When hexagonal NiAuPd3Ag (P-6m2) is calculated with PBEsol+SOC, the DOS within ~0.2 eV of EF is 1.517 states/eV per atom, the largest local magnetic moment (spin contribution) is 0.673 Bohr magnetons and the largest single-atom μ_orb (magnitude) is 0.134 Bohr magnetons. When wurtzite InSb (P63mc) (+3.38% shear strain between [11-20] and [0001]) is calculated with HSE06, the calculated Eg^dir is 0.302 eV. Measurements on unstrained InSb (zinc blende, F-43m) find a band gap of 0.23 eV (literature experimental data extrapolated to 0 K). When tetragonal Pt5GaAs (P4/mmm) is calculated with r2SCAN, the DOS within ~0.2 eV of EF is 0.153 states/eV per atom. We ran r2SCAN on tetragonal SrNi2Ga2 (I4/mmm) and found that its DOS within ~0.2 eV of EF is 0.705 states/eV per atom. When monoclinic C6H5NO3 (P21/m) (1 GPa) is calculated with LDA, the hole effective mass mh* harmonically averaged over directions is 2.428 m₀. When monoclinic In3AlP3As (Cm) (+2.4% (010) biaxial strain) is calculated with r2SCAN, the volume is 25.7 Å³ per atom. We ran PBEsol on orthorhombic K2SiAsP (Ima2) (uniaxial ε_[001] = -2.4%, ε⊥ = 0) and found that its E_strain is 2.103 meV atom⁻¹ and its uniaxial stress (+ tensile, − compressive) is -1.018 GPa. We ran PBEsol on Sn6S5 (C2/m) (+0.8% uniaxial strain along [001]) and found that its volume is 23.6 Å³ per atom. When tetragonal BaIn2O4 (I4/mmm) is calculated with MACE-MPA-0+D3(BJ) (machine-learned potential), the lowest optical phonon frequency at Γ (imaginary shown as negative) is -103.6 cm⁻¹. We ran DD-r2SCANH on CsRb4CuSb2 (R-3m) and found that its calculated Eg^dir is 2.072 eV. We ran PET-OMAD-S+D3(BJ) (machine-learned potential) on monoclinic MgCd3SeTe3 (Cm) (remark: without LO-TO splitting) and found that its highest phonon wavenumber at q = 0 (without LO–TO splitting) is 284 cm⁻¹. When NaBaHgBi (F-43m) (+1.5% biaxial strain in the (111) plane) is calculated with r2SCAN, the E_strain is 1.500 meV atom⁻¹ and the direction-averaged in-plane stress σip (positive for tension) is 0.568 GPa. When CdSnZn2Te4 (I-4) (+1.5% biaxial strain in the (001) plane) is calculated with r2SCAN, the volume is 34.2 Å³ per atom. We ran HSE06 on LuGa2Al2 (I4/mmm) and found that its DOS within ~0.2 eV of EF is 0.287 states/eV per atom. When triclinic Sr3PbCu2O6 (P1) (Cm-type ordering) is calculated with HSE12s (remark: doubtful: this method may have relaxed the cell to another structure than the given one), the volume is 14.8 Å³ per atom. We ran BEEF-vdW on monoclinic Mg8Pt4Pd2ZnIn (P2/m) and found that its formation energy is -0.65 eV per atom. We ran PBEsol+D3 on trigonal BeZn2Se2Te (P3m1) (+1.5% (10-10) biaxial strain) and found that its calculated Eg^dir is 0.442 eV. We ran SevenNet-l3i5 (machine-learned potential) on orthorhombic Zr2TiCo3Cu6 (Cmmm) and found that its volume is 13.4 Å³ per atom. When CaBi2NbO6 (R3) is calculated with SevenNet-l3i5 (machine-learned potential) (remark: without LO-TO splitting), the highest phonon wavenumber at q = 0 (without LO–TO splitting) is 564 cm⁻¹. When tetragonal YbAsO4 (ytterbium orthoarsenate) (I41/amd) (under uniaxial strain of +3% in the [001] direction) is calculated with HSE06, the a-axis length is 6.886 angstrom, the unit-cell parameter c is 6.408 angstrom, the calculated density is 6.819 g/cm³, the mean distance to the closest neighbouring atom is 1.783 angstrom, the min. Yb–1NN distance is 2.230 angstrom and the distance from Yb to its farthest first-shell neighbor is 2.433 angstrom. As measured, unstrained YbAsO4 (I41/amd) has a = 6.971, c = 6.243 Å (293 K, diffraction). We ran r2SCAN on monoclinic TaNbAsP (Cm) and found that its volume is 16.6 Å³ per atom. When Hf2Pt2Co2ZnGa (P-4m2) (at 1.5 GPa) is calculated with PBEsol, the change in cell volume is -0.774 %. We ran HSE06 on orthorhombic BaNiGe2 (Cmcm) (in the CaNiGe2 lattice) and found that its DOS within ~0.2 eV of EF is 0.408 states/eV per atom. When tetragonal Co2NiSn (P4/mmm) (in the Co2NiGa lattice) is calculated with MACE-MPA-0 (machine-learned potential) (remark: without LO-TO splitting), the highest phonon wavenumber at q = 0 (without LO–TO splitting) is 306 cm⁻¹. We ran MACE-MPA-0 (machine-learned potential) on orthorhombic WCo5PtAl (Amm2) and found that its incompressibility is 230 GPa. When rhombohedral SbFeO3 (R3c) is calculated with HSE06 (remark: not the ground state), the largest local magnetic moment (spin contribution) is 4.222 Bohr magnetons. When hexagonal Hf3Ti3GeSi2 (P-62m) is calculated with PET-OMat-S (machine-learned potential), the formation energy is -0.69 eV per atom. When rhombohedral Bi4Te2S (R-3m) is calculated with vdW-DF3-opt2, the calculated energy gap is 0.00 eV. When monoclinic KAuCdS2 (P2/c) (uniaxial ε_[100] = +1%, ε⊥ = 0) is calculated with HSE06, the conduction-band effective mass is 0.41 m₀. When tetragonal Pd7Al (I4/mmm) is calculated with LDA (remark: doubtful: it includes the strain energy of another functional's geometry), the formation energy is -0.33 eV per atom. When triclinic Hf2ZrSnS8 (P1) (0.5 GPa) is calculated with r2SCAN+D3(BJ), the distance from Zr to its farthest first-shell neighbor is 2.624 angstrom and the change in cell volume is -1.635 %. When rhombohedral Zr4C3 (R-3m) is calculated with r2SCAN, the incompressibility is 163 GPa.